Simulation summary

According to r²SCAN, GaBi (I4/m) (at 4 GPa) has a dilatation ΔV/V of -6.904 %. At the B1WC level, trigonal Hg3 Mg2 S6 Zn1 (No. 156) (in the Cd2Hg3ZnS6 lattice) shows a theoretical electronic band gap of 1.41 eV. According to r²SCAN, trigonal Al1 Au6 La2 (No. 164) has a theoretical electronic band gap of 0.00 eV. At the HSE06 level, Ti3V2N4 (C2/m) (at 16 GPa) shows a theoretical electronic band gap of 0.00 eV. According to rVV10, C14H14B2N2O12Pt (P-1) (at 4.5 GPa) (remark: doubtful: the cell isn't fully relaxed; without LO-TO splitting) has a highest optical phonon frequency at Γ of 3422 cm^-1. According to vdW-DF3-opt2, hexagonal Au2 Nb1 (No. 191) ((11-20) in-plane biaxial strain of -1.5%) has an electronic DOS in a window of about ±0.2 eV centered on the Fermi energy of 0.327 states/eV per atom. According to PET-OMat-S (machine-learned potential), triclinic C1 S2 Sc4 Se1 (No. 2) ((001) in-plane biaxial strain of +1.2%) has an E_strain of 2.986 meV/atom and a mean biaxial stress (tension positive) of 2.246 GPa. According to r2SCAN+D3(BJ), monoclinic CBr4 (C2/c) (at 4 GPa) has a conduction-band effective mass of 1.70 m_0. At the PET-MAD-S 1.6 (machine-learned potential) level, monoclinic Ba1 Bi1 Li1 Te3 (No. 11) shows an E_f of -1.11 eV/atom. According to BEEF-vdW, orthorhombic Mg6 Pt5 Rh1 (No. 65) (-3% uniaxial deformation along [010]) has a theoretical electronic band gap of 0.00 eV. At the HSE06+D3 level, dimorphite (As4S3) (No. 62) ((001) in-plane biaxial strain of -1%) (remark: doubtful: the cell may not be fully relaxed) shows a cell length c of 10.63 Å, a density of 3.309 g/cc and a strain component in the direction normal to (001) of 0.531 %. When As4S3 (Pnma) is measured, a = 11.21, b = 9.9, c = 6.58 Å (diffraction, on the paper's own axes). When unstrained As4S3 (dimorphite (II), Pnma) is measured, the density is 3.58 g/cm³ (natural mineral). According to r²SCAN, monoclinic C1 Si9 Sn4 (No. 8) (-1.6% uniaxial deformation along [001]) has a theoretical electronic band gap of 0.00 eV.